DFT results

With MVS, we obtain for WMoS3Se (P-6m2) a theoretical maximum bandgap in the neighbourhood of the Fermi energy of 0.527 eV and a theoretical energy gap between occupied and unoccupied states of 0.527 eV.

Calculations on monoclinic K2Y4Cu4Se9 (C2/m) with HSEsol yield a theoretical maximum bandgap in the neighbourhood of the Fermi energy of 1.546 eV and a theoretical energy gap between occupied and unoccupied states of 1.546 eV.

With PBEsol, we obtain for CaBiS2Cl (C2/m) a theoretical maximum bandgap in the neighbourhood of the Fermi energy of 1.979 eV and a theoretical energy gap between occupied and unoccupied states of 1.979 eV.

With DD-r²SCANH, we obtain for triclinic AgP2BiS6 (P-1) a theoretical maximum bandgap in the neighbourhood of the Fermi energy of 2.206 eV and a theoretical energy gap between occupied and unoccupied states of 2.206 eV. When AgP2BiS6 (P-1) is measured, the band gap is 1.7 eV (powder, 295 K, diffuse reflectance).

With HSE06, we obtain for Sb_Se (site 1 of 5) in monoclinic ordered Mg0.4Cd0.6Se (Cm) (1 out of 15) (remark: doubtful: a hybrid seldom loses a moment, so this one has probably kept a false state from its start) a theoretical maximum bandgap in the neighbourhood of the Fermi energy of 1.341 eV, a theoretical energy gap between occupied and unoccupied states of 0.000 eV, a net spin magnetic moment per cell of 0.000 μB and a maximum atom-resolved spin moment of 0.000 μB.

Calculations on P substituting for S in LiLuS2 (R-3m) (1 in 14) with HSE06 yield a theoretical maximum bandgap in the neighbourhood of the Fermi energy of 1.396 eV, a theoretical energy gap between occupied and unoccupied states of 0.847 eV, a net spin magnetic moment per cell of 1 μB and a maximum atom-resolved spin moment of 0.530 μB.

With HSE06, we obtain for Va_F^0 (site 1 of 2) in post-perovskite sodium trifluorozincate (30-atom host supercell) a theoretical maximum bandgap in the neighbourhood of the Fermi energy of 4.102 eV, a theoretical energy gap between occupied and unoccupied states of 1.087 eV and a maximum atom-resolved spin moment of 0.123 μB.

Calculations on an aluminum-on-bismuth substitution in rhombohedral Bi2Se3 (R-3m) (1 in 14) with r2SCAN yield a theoretical maximum bandgap in the neighbourhood of the Fermi energy of 0.927 eV and a theoretical energy gap between occupied and unoccupied states of 0.927 eV. In experiments on undoped Bi2Se3 (rhombohedral alpha, R-3m), the band gap is 0.35 eV.

Calculations on monoclinic Mn4SnO8 (C2/m) with PBE0 (remark: not the ground state) yield a theoretical maximum bandgap in the neighbourhood of the Fermi energy of 3.571 eV, a theoretical energy gap between occupied and unoccupied states of 3.571 eV and a maximum atom-resolved spin moment of 3.518 μB.

Calculations on Pb substituting for Ga in Cu2Ga2S3Te (C2) (1 in 8) with DD-PBE0 (remark: doubtful: a hybrid seldom loses a moment, so this one has probably kept a false state from its start) yield a theoretical maximum bandgap in the neighbourhood of the Fermi energy of 1.115 eV, a theoretical energy gap between occupied and unoccupied states of 0.000 eV, a net spin magnetic moment per cell of 0.000 μB and a maximum atom-resolved spin moment of 0.026 μB.

With DD-PBE0, we obtain for alpha-tungstic oxide (P4/nmm) a theoretical maximum bandgap in the neighbourhood of the Fermi energy of 1.855 eV and a theoretical energy gap between occupied and unoccupied states of 1.855 eV. When WO3 (P21/c) is measured, the band gap is 2.7 eV (n-type).

Calculations on tetragonal perovskite barium titanium oxide with sX-LDA yield a theoretical maximum bandgap in the neighbourhood of the Fermi energy of 3.359 eV and a theoretical energy gap between occupied and unoccupied states of 3.359 eV. Experiment gives it a band gap of 3.25 eV.

With HSE06, we obtain for Va_Rb^0 in rhombohedral RbScTe2 (R3m) (28-atom host supercell) a theoretical maximum bandgap in the neighbourhood of the Fermi energy of 1.721 eV and a theoretical energy gap between occupied and unoccupied states of 0.000 eV.

Calculations on Sn_Tl in cubic NaMoTl2F6 (Fm-3m) (1 out of 8) with r2SCAN (remark: doubtful: the moment doesn't fit the electron count, so bands are partly filled on this k-mesh) yield a theoretical maximum bandgap in the neighbourhood of the Fermi energy of 1.532 eV and a theoretical energy gap between occupied and unoccupied states of 0.000 eV.

With PBEsol, we obtain for Bi_Pt (site 4 of 4) in a sheet of ordered PtS0.75Se1.25 (25% Bi-doped) (remark: doubtful) a theoretical maximum bandgap in the neighbourhood of the Fermi energy of 0.474 eV.

Calculations on trigonal Cd5ZnS5Te (P3m1) with B3LYP yield a theoretical maximum bandgap in the neighbourhood of the Fermi energy of 0.832 eV and a theoretical energy gap between occupied and unoccupied states of 0.832 eV.

With HSE06, we obtain for Se substituting for C in Ag2CO3 (P21/m) (12.5% Se) (remark: doubtful: it relaxed to a cell whose proportions differ from the given one's by over 8%) a theoretical maximum bandgap in the neighbourhood of the Fermi energy of 2.202 eV and a theoretical energy gap between occupied and unoccupied states of 2.202 eV. When undoped Ag2CO3 (monoclinic, P21/m) is measured, the band gap is 2.36 eV (powder, UV-vis diffuse reflectance).

Calculations on Va_Br^0 (site 1 of 2) in rhombohedral Na2PbMnBr6 (R3) (30-atom host supercell) with DD-PBE0 yield a theoretical maximum bandgap in the neighbourhood of the Fermi energy of 2.273 eV, a theoretical energy gap between occupied and unoccupied states of 1.881 eV, a net spin magnetic moment per cell of 14 μB and a maximum atom-resolved spin moment of 4.655 μB.

Calculations on triclinic Ba2SnTe3 (P-1) with DSH yield a theoretical maximum bandgap in the neighbourhood of the Fermi energy of 2.520 eV and a theoretical energy gap between occupied and unoccupied states of 2.520 eV.

Calculations on As_N in beta-TaNO (P21/c) (1 out of 16) with rev-vdW-DF2 yield a theoretical maximum bandgap in the neighbourhood of the Fermi energy of 1.097 eV and a theoretical energy gap between occupied and unoccupied states of 1.097 eV. As measured, undoped TaNO (P21/c) has a band gap of 2.4 eV (powder, diffuse reflectance).

With HSE06, we obtain for Zn_Li in tetragonal Li2CuAsS4 (I-42m) (1 out of 8) a theoretical maximum bandgap in the neighbourhood of the Fermi energy of 1.504 eV and a theoretical energy gap between occupied and unoccupied states of 0.000 eV.

Calculations on a neutral Al-on-Sr antisite in SrAlSiN3 (P21) (48-atom cell) with DD-r²SCANH yield a theoretical maximum bandgap in the neighbourhood of the Fermi energy of 2.806 eV, a theoretical energy gap between occupied and unoccupied states of 2.806 eV, a net spin magnetic moment per cell of 1 μB and a maximum atom-resolved spin moment of 0.220 μB.

Calculations on Se_N (5-fold site) in hexagonal magnesium boronitride (P63/mmc) (1 out of 24) with r2SCAN yield a theoretical maximum bandgap in the neighbourhood of the Fermi energy of 1.306 eV and a theoretical energy gap between occupied and unoccupied states of 0.000 eV.

Calculations on monoclinic H2CuSe2O6 (P21/c) with LC-ωPBE (remark: not the ground state; doubtful) yield a theoretical maximum bandgap in the neighbourhood of the Fermi energy of 8.733 eV.